r²SCAN+U gives Li7W5O16 (P-1, no. 2) (remark: the magnetic order is undecided) a net spin moment of 0.00 μ_B/atom.
r2SCAN gives the (110) surface of Hf6Ni16Si7 (Fm-3m) (no spin) a surface energy of 2.37 J m-2.
r²SCAN+U+rVV10 gives 2H delafossite silver aluminum oxide a net spin moment of 0.00 μ_B/atom.
r2SCAN gives Pt5ZnAs (P4/mmm, no. 123) a volume of 15.7 Å3/atom.
r2SCAN predicts that LaIr3Ge2 (Imma, no. 74) has a current spin polarization (I_maj − I_min)/(I_maj + I_min) of 0.00 %, a smallest principal plasma frequency of 1.99 eV, a plasma frequency maximized over polarization directions of 4.61 eV, a ρ × λ of 33.1 10⁻¹⁶ Ω m², a ρλ along the best axis of 17.8 10⁻¹⁶ Ω m² and a ρ_0λ along the worst transport axis of 62.9 10⁻¹⁶ Ω m².
r2SCAN predicts that Ag3ZnIn3 (R-3, no. 148) has a volume of 21.4 Å3/atom.
r²SCAN+rVV10 predicts that the (110) surface of TiRh2Cu (Fm-3m) has a surface energy of 2.36 J m-2.
r2SCAN predicts that the (100) surface of rock-salt lead polonide has a VBM depth below vacuum of 4.62 eV.
r²SCAN+D4 gives Cd(C4H4N2)(SCN)2 (P21/m) a bulk elastic modulus of 11 GPa.
r2SCAN predicts that the (10-1) surface of monoclinic Ta6S has a workfunction of 3.82 eV.
r2SCAN gives Ag2Ga2Se3S (C2, no. 5) a shear modulus G of 18 GPa and an elastic modulus of 48 GPa.
r²SCAN+rVV10 gives the (110) surface of scandium pyrogermanate (Sc2Ge2O7) (Fd-3m, no. 227) a χ (semilocal DFT) of 2.94 eV and a semi-local DFT ionization potential (IP) of 7.21 eV.
r2SCAN predicts that HgCd2O3 (R-3m) has a volume of 15.1 Å3/atom.
r2SCAN predicts that the (021) surface of Fe3C-type Pt3Si has a surface energy of 1.63 J m-2.
r²SCAN+U predicts that BaCo2Nb2O8 (I41/acd, no. 142) has a volume of 13.7 Å3/atom.
SCAN predicts that zircon-type hafnium orthosilicate has a volume of 10.7 Å3/atom. Measurements on it find a volume of 10.73 Å³/atom (diffraction).
r2SCAN predicts that Ba2MgO3 (Immm, no. 71) has a volume of 17.6 Å3/atom.
r²SCAN+rVV10 predicts that the (100) surface of CuInSnSe4 (I-4, no. 82) has a VBM depth below vacuum of 5.66 eV.
r2SCAN gives hafnium pentatelluride (HfTe5) (Cmcm, no. 63) a mass density of 6.37 g/cm3, a decomposition energy (negative if stable) of -18 meV/atom, a cohesive energy (E_coh) of 3.47 eV/atom and a N(E_F) of 0.03 per eV per atom. In the lab, it shows a density of 6.806 g/cm³ (298 K, pycnometry).
r²SCAN+rVV10 predicts that MnRhBi3 (Cmmm, no. 65) has an exfoliation energy without dispersion correction of 13.8 meV Å⁻².
r2SCAN gives MgCdSe2 (P-4m2, no. 115) (temperature: 300, carriers: electrons, doping: 19) an AMSET-calculated n-type mobility at 300 K along the axis with the second-highest mobility of 210 cm²/Vs, a POP share of the total electron scattering rate at 300 K (pure crystal) of 94 %, a polar optical phonon scattering rate of electrons in the pure crystal at 300 K of 45.5 per ps, an electron mobility at n = 10¹⁹ cm⁻³ and 300 K (AMSET) of 230 cm²/Vs, a σ (AMSET, n_e = 10¹⁹ cm⁻³, T = 300 K) of 368 S/cm and an n-type PF_max at 300 K (AMSET, best axis) of 5.0 μW/(cm K²).
r²SCAN+D4 gives Li4OI2 (I4/mmm, no. 139) a volume of 18.6 Å3/atom.
r²SCAN+rVV10 predicts that Hf2CN (R-3m, no. 166) has a volume of 12.0 Å3/atom.
r2SCAN gives Rb2AgIn7 (P-4m2, no. 115) a net spin moment of 0.00 μ_B/atom.
r2SCAN gives the (102) surface of SrZn2As2 (Pnma, no. 62) a surface energy of 0.66 J m-2.
HSE06 gives Ba6Zn7F26 (C2/m, no. 12) a calculated E_gap of 7.05 eV.
HSE06 predicts that BaGa2B2O7 (Cmcm, no. 63) has a calculated E_gap of 5.99 eV.
r2SCAN gives SrMg11Cu (C2/m, no. 12) a shear modulus G of 24 GPa and an elastic modulus of 59 GPa.
r2SCAN gives Zr6RuSb2 (P-62m, no. 189) a hydrogen adsorption energy calculated with the r²SCAN functional of -1.39 eV.
RPA on RPBE's orbitals, for r²SCAN's lowest face gives TiCdAl2 (P4/mmm, no. 123) a surface energy in the random phase approximation of 1.34 J m-2.
r2SCAN predicts that the (101) surface of CrB-type scandium monosilicide (Cmcm, no. 63) has a workfunction of 4.06 eV.
r2SCAN predicts that LaRu2GeN (Cmcm) has a mean specific surface energy of the Wulff polyhedron of 1.471 J m-2, a fractional area of the dominant set of symmetry-equivalent faces on the Wulff polyhedron of 59 %, a degree of flatness of the equilibrium particle shape of 1, an elongation of the equilibrium morphology of 1.2, a Wulff shape sphericity Ψ of 0.93 and a ΔE_f (5 nm particle) of -0.517 eV/atom.